Calculated properties

Sn4NaSe8 (space group R-3m, No. 166) / r2SCAN+rVV10 / current spin polarisation (positive for majority spin) 0.00 % / rms Fermi velocity 5.16 10⁵ m/s / lowest Drude plasma frequency in any crystal direction 1.22 eV / resistivity–MFP product 46.4 10⁻¹⁶ Ω m² / (ρλ)_min (best transport axis) 34.4 10⁻¹⁶ Ω m² / product of bulk resistivity and mean free path along the least favourable axis 154.7 10⁻¹⁶ Ω m²
pyrite-type RhO2 / HSE06 with spin-orbit coupling / signed inversion gap at the HSE06 level (positive if normal, negative if inverted) -0.48 eV / SOC-included electronic gap at the HSE06 level 0.00 eV / HSE06 topological band gap 0.00 eV
PtSrSi (space group P213, No. 198) / DFT-r2SCAN / E_form -1.10 eV/atom
Rb2PdF6 (space group P63mc) / r2SCAN+rVV10 / mean atomic volume 16.0 A^3/atom [observed: Rb2PdF6 (Fm-3m): volume = 17.48 Å³/atom (diffraction)]